DFT results

r²SCAN+rVV10 run on MnSn₂ (manganese distannide) (No. 140) finished: cohesive energy (E_c) = 3.50 eV atom⁻¹
vdW-DF-cx run on wulfenite (PbMoO4) (I41/a) finished: C33 = 95.4 GPa, C44 = 26.7 GPa, C66 = 41.5 GPa [measured: C33 91.7 GPa (single crystal), C44 26.7 GPa (experiment of Coquin 1971), C66 35.4 GPa (wulfenite, single crystal, 298 K)]
PBE+D3 run on xenotime-type scandium phosphate (remark: the highest polar mode's) finished: zone-center TO phonon frequency = 1041 cm^-1
r²SCAN+rVV10 run on zinc-blende copper(I) iodide (remark: of the electrons alone, at long wavelengths) finished: RI = 2.40, birefringence Δn = 0.000 [measured: refractive index 2.345 (marshite, at 589 nm)]
r²SCAN-L run on epsilon-iron monosilicide (No. 198) finished: V/N = 10.8 Å3/atom
LDA run on NaCl-type tin telluride finished: C33 = 146 GPa, C44 = 17.8 GPa, C66 = 17.8 GPa [measured: C44 11.72 GPa (298 K)]
RPBE run on Heusler SnMnPd₂ finished: magnetization M = 1.06 μB/atom [measured: saturation moment per atom 1.05 μB]
OFR2 run on CeTl₂P₂S₇ (No. 14) finished: Ce spin magnetic moment m_s = 0.97 μB
vdW-DF2 run on laurite (ruthenium disulfide) finished: unit-cell parameter a = 5.846 Å [measured: a = 5.6 Å (pyrite, 298 K, X-ray diffraction)]
revTPSS run on alpha-manganese molybdate (No. 12) finished: Mn spin magnetic moment m_s = 3.98 μB
evGW0 run on LiSrAl₃N₄ (strontium lithium nitridoaluminate) (No. 2), on the r2SCAN structure finished: calculated bandgap energy = 4.95 eV [measured: optical gap 4.7 eV]
PBE0 run on linnaeite (tricobalt tetrasulfide) finished: unit-cell parameter a = 9.553 Å [measured: a = 9.36 Å (spinel)]
BLYP run on wurtzite copper hydride finished: V/N = 8.6 Å3/atom [measured: volume 8.36 Å³/atom (diffraction)]
r²SCANh run on antifluorite sodium oxide finished: unit-cell parameter a = 5.481 Å [measured: a = 5.561 Å (antifluorite)]
r²SCAN+D4 run on rhombohedral antimony triiodide (No. 148) finished: formation energy from the elements = -0.37 eV atom⁻¹ [measured: formation enthalpy -100.4 kJ/mol (298 K)]
PBEsol run on 1T-platinum disulfide finished: formation energy from the elements = -0.42 eV atom⁻¹ [measured: formation enthalpy -26 kcal/mol, or -0.376 eV/atom (298 K)]
vdW-DF2 run on LuNi₂B₂C (lutetium nickel borocarbide) (No. 139) finished: V/N = 11.2 Å3/atom
revPBE+D3 run on ErVO4 (I41/amd) finished: V/N = 13.1 Å3/atom [measured: volume 13.17 Å³/atom (diffraction)]
r²SCAN+D4 run on delta-aluminum oxyhydroxide (No. 31) finished: formation energy from the elements = -2.52 eV atom⁻¹ [measured: AlO(OH) (boehmite, Cmcm): formation enthalpy -987.4 kJ/mol (298 K)]
PBEsol run on GaSb (gallium antimonide) finished: polycrystalline shear modulus G = 31.4 GPa, tensile modulus (isotropic) = 78.2 GPa, ν_iso = 0.247, C11 = 80.8 GPa, C12 = 37.0 GPa, C13 = 37.0 GPa [measured: shear modulus 34.2 GPa (isotropic average of measured elastic constants), Young's modulus 85 GPa (polycrystal, 298 K), Poisson's ratio 0.3 (sphalerite), C11 88.34 GPa (single crystal, 300 K), C12 40.4 GPa (ZnS type, single crystal, adiabatic)]
RPA run on cubic barium zirconate (No. 221), on the r2SCAN structure finished: cohesive energy (E_c) = 6.61 eV atom⁻¹
optB88-vdW run on Os₂Sc (No. 194) finished: unit-cell parameter a = 5.218 Å, unit cell dimension c = 8.521 Å [measured: a = 5.188, c = 8.505 Å (MgZn2 type (C14))]
r2SCAN run on C14 Mg₂Ca finished: V/N = 28.3 Å3/atom [measured: volume 28.62 Å³/atom (diffraction)]
revTPSS run on A-type praseodymium(III) oxide (No. 164) finished: formation energy from the elements = -3.32 eV atom⁻¹ [measured: formation enthalpy -1810 kJ/mol, or -3.751 eV/atom (powder, 298 K, solution calorimetry)]
optB88-vdW run on AlB2-type MnB2 (P6/mmm) finished: Mn spin magnetic moment m_s = 2.26 μB [measured: ordered moment 2.6 μB (for Mn, by neutron diffraction)]
DD-r²SCANH with spin-orbit coupling run on AgAsSe2 (R-3m), on the r2SCAN structure finished: calculated smallest valence-to-conduction band separation at the same k-point = 1.05 eV [measured: AgAsSe2 (rocksalt (B1), Fm-3m): band gap 0.9 eV]
r²SCAN+rVV10 run on ThBa₃Se₇ (No. 44) finished: cohesive energy (E_c) = 4.82 eV atom⁻¹
RPBE run on tetragonal calcium tungstate finished: polycrystalline shear modulus G = 27.3 GPa, tensile modulus (isotropic) = 71.3 GPa, ν_iso = 0.305, C11 = 110 GPa, C12 = 37.2 GPa, C13 = 40.2 GPa [measured: shear modulus 37.4 GPa (scheelite, single crystal, 298 K, isotropic average), Young's modulus 96 GPa, Poisson's ratio 0.31 (tetragonal, 293 K, Hill average of measured adiabatic single-crystal elastic constants), C11 146 GPa (tetragonal, single crystal, 298 K), C12 65.9 GPa (4.2 K, ultrasound velocities), C13 41 GPa (scheelite, single crystal, 298 K)]
r²SCANh run on CsCl-type GaRu finished: formation energy from the elements = -0.39 eV atom⁻¹ [measured: formation enthalpy -70.8 kJ/mol (powder, high-temperature direct synthesis calorimetry)]
revTPSS run on CeNiC2 (Amm2) finished: V/N = 12.8 Å3/atom
LAK run on SmCrO3 (Pnma) finished: V/N = 11.7 Å3/atom [measured: SmCrO3 (Pm-3m): volume 11.50 Å³/atom (diffraction)]
PBE0 run on Ni3Sn-type lanthanum trialuminide finished: unit-cell parameter a = 6.612 Å, unit cell dimension c = 4.695 Å [measured: a = 6.667, c = 4.616 Å (hexagonal, precipitate in Ti alloy)]